Calculated properties

GGA-PBE gives Au1 Pd1 Sn2 (space group P-3m1) a crystal density of 10.19 g cm⁻³, a mean nearest-neighbor separation of 2.798 Å, a length of lattice vector a of 4.228 Å, a cell length c of 5.693 Å and a mean distance d_avg of the 8 nearest atoms from the Pd site of 2.798 Å.
MS2 predicts that KNbCl6 (space group F-43m) (remark: doubtful) has an electron effective mass of 1.66 m_e.
In experiments on Al0.25Ga0.75N (alloy), the optical gap is 4.2 eV (film, nanostructure, 10 K, approximate absorption edge, waveguide layer in GaN quantum dot heterostructure, photoluminescence excitation). PBE0@PBE gives AlGa3N4 (space group Cm) a theoretical E_gap of 4.59 eV.
GGA-PBE gives GaAlAsBi (space group R3m) (+1% biaxial strain in the (11-20) plane) a V/N of 28.8 Å^3/atom.
GGA-PBEsol predicts that Al1 Ga7 P6 Sb2 (space group Pm) (-3% biaxial strain in the (001) plane) has a maximum first-shell bond length around aluminum of 2.550 Å and a relative change in the (001) interplanar spacing of 2.329 %.
In the lab, Cs2NaBiF6 (Fm-3m) shows a = 9.19 Å (diffraction). GGA-PBEsol gives double perovskite Cs₂NaBiF₆ a crystal density of 5.313 g cm⁻³, a mean nearest-neighbor separation of 2.460 Å, a length of lattice vector a of 9.145 Å and a mean distance d_avg of the 6 nearest atoms from the Na site of 2.313 Å.
In the lab, unstrained RbLaS2 (R-3m) shows a volume of 30.54 Å³/atom (293 K, diffraction). PET-OMAD-S (machine-learned potential) gives RbLaS2 (space group R-3m) (-1.2% biaxial strain in the (10-10) plane) a V/N of 29.3 Å^3/atom.
MACE-MPA-0 (machine-learned potential) predicts that InScO3 (space group P63/mmc) has a frequency of the lowest Γ-point optical mode (negative values denote imaginary frequencies) of 67.32 cm⁻¹.
GGA-PBEsol predicts that Hf1 P2 Sr1 (space group R-3m) (at 0.5 GPa) has a (V − V0)/V0 of -0.596 %.
r²SCAN gives RuRhAl2 (space group Pm) a formation energy of -1.00 eV/atom.
GGA-PBEsol gives TaVSe5 (space group I4mm) (remark: doubtful) a maximum local spin moment of 0.163 μB.
PET-MAD-S 1.6 (machine-learned potential) gives Ga1 In2 Se3 (space group Immm) a formation energy of -0.49 eV/atom.